Calculated properties

## MgZnSSe [P3m1, No. 156], neutral Zn vacancy defect (VZn), 36-atom cell
PBEsol results
remark: doubtful: the moment doesn't fit the electron count, so bands are partly filled on this k-mesh
net spin magnetization integrated over the cell: 0.506 Bohr magnetons
maximum local spin moment: 0.059 Bohr magnetons

## MgGeN2 [P3m1, No. 156]
SevenNet-0 (machine-learned potential) results
mean atomic volume: 12.4 Å³ per atom

## MgZnO2 [P-4m2], neutral Zn vacancy, 32-atom cell, from the pure elements
PBE results
remark: doubtful: it includes the strain energy of another functional's geometry
formation enthalpy: 6.11 eV

## (100) Ga2Al3AsSb4 surface [Imm2, No. 44], 6.5 Å film
PET-OMAD-S (machine-learned potential) results
specific surface energy: 0.60 J/m²

## (001) Fe2Si surface [I4/mmm, No. 139], 13.2 Å film
PBEsol results
specific surface energy: 3.16 J/m²

## (111) Si surface, 9.5 Å film, hydrogen-capped
PBEsol results
EA: 3.79 eV

## (110) GaP surface, 11.5 Å film
PBE+D3(BJ) results
specific surface energy: 1.02 J/m²
expt.: surface energy = 1.9 J/m² (zinc-blende, (110) face)

## (11-20) Pb3C2Ge surface [P3m1, No. 156], 5.9 Å film
PBEsol results
mean nearest-neighbor separation: 2.178 angstrom
film thickness (nucleus to nucleus): 5.318 angstrom
closest atom–atom distance: 1.291 angstrom

## (010) In2Ga2AlP5 surface [Cm, No. 8], 4.0 Å film
PBEsol results
specific surface energy: 0.65 J/m²

## (10-10) VTaC2 surface [R-3m, No. 166], 3.6 Å film
PBE results
mean nearest-neighbor separation: 2.036 angstrom
film thickness (nucleus to nucleus): 2.221 angstrom
closest atom–atom distance: 1.987 angstrom

## 1T-TiTe2, free-standing 2D crystal, 1 layer
PBE+D3(BJ) results
E_vac − E_F: 4.77 eV
expt.: TiTe2 (1T-CdI2 type, P-3m1): work function = 5.5 eV ((001) face, very-low-energy electron diffraction)

## BaSi2, slab model of the (11-20) surface, about 10 Å thick, with Y for the outermost Ba
PBE results
E_vac − E_F: 4.29 eV

## M'-YTaO4 [P2/c]
PBE results
remark: doubtful: it includes the strain energy of another functional's geometry
enthalpy of formation: -3.23 eV/atom
expt.: formation enthalpy = -2067 kJ/mol (M' monoclinic, powder, 298 K, oxide melt solution calorimetry with literature oxide enthalpies)

## Li4Ag4SO3 [Imm2, No. 44]
SevenNet-0 (machine-learned potential) results
K_0: 49 GPa

## ordered SnS0.5Se1.5 [Pm, No. 6], free-standing 2D crystal, 3 layers
r2SCAN+D3(BJ) results
remark: doubtful
ionisation energy: 6.38 eV

## MgZn3Si4N8 [P1, No. 1]
PBEsol results
conduction-band effective mass: 0.34 mₑ

## In2AlGaP2As2 [Pm]
GFN1-xTB (tight binding) results
mean atomic volume: 23.9 Å³ per atom

## Nb4NiSn [P4/mcc, No. 124]
BLYP results
D(E) averaged from about 0.4 eV below to about 0.4 eV above E_F: 1.054 states/eV per atom

## AgPdMn2As2 [P-4m2, No. 115]
PBE results
remark: not the ground state
total magnetic moment per atom: 1.37 μB/atom

## (010) NiCu5 surface [C2/m, No. 12], 3.8 Å film
PBEsol results
mean nearest-neighbor separation: 2.432 angstrom
film thickness (nucleus to nucleus): 2.407 angstrom
closest atom–atom distance: 2.407 angstrom

## (100) GaAlO3 surface [Pmn21, No. 31], 9.2 Å film
HSEsol results
remark: doubtful: the cells may differ in a second way, such as a distortion that only some of them made, so their differences needn't come from the stated change
EA: 3.92 eV

## WN [P63/mmc, No. 194], Nb-for-W substitution (NbW) (site 2 of 2), 1 in 16
PBEsol results
remark: doubtful: the average over energy may be far from the value at the Fermi level itself, and can even change the other way
D(E) averaged from about 0.4 eV below to about 0.4 eV above E_F: 0.343 states/eV per atom

## InVO3 [R32, No. 155]
PW91 results
D(E) averaged from about 0.4 eV below to about 0.4 eV above E_F: 0.450 states/eV per atom
spin polarization near E_F: 98.23 %
maximum local spin moment: 1.864 Bohr magnetons

## In2B3AlAs6 [Cm, No. 8]
PBEsol results
mean atomic volume: 19.3 Å³ per atom

## Si2GeC [P-4m2, No. 115]
LDA results
mean atomic volume: 14.6 Å³ per atom

## SiSn [Imm2], (010) surface, 11.1 Å film, hydrogen-capped
SCAN results
theoretical energy gap: 0.93 eV

## WMoSTe3 [P3m1, No. 156], neutral Te vacancy defect (VTe) (site 3 of 3), 24-atom cell
PBE results
maximum local spin moment: 0.000 Bohr magnetons

## (110) zinc-blende AlP surface [F-43m, No. 216], 15.5 Å film
r²SCAN results
ionisation energy: 5.96 eV

## 1T-HfSe2, free-standing 2D crystal, 2 layers
HSE06 results
theoretical energy gap: 1.12 eV
expt.: bulk HfSe2 (P-3m1): band gap = 1.1 eV

## ordered Sn0.25Si0.25Ge0.5 [Cm, No. 8]
PBEsol results
mean atomic volume: 26.1 Å³ per atom

## (010) AgBi2S3Br surface [P21/m, No. 11], 10.0 Å film
PBEsol results
ionisation energy: 5.28 eV

## Sc2InAl2N5 [Imm2, No. 44]
PBE results
remark: doubtful: it includes the strain energy of another functional's geometry
enthalpy of formation: -1.07 eV/atom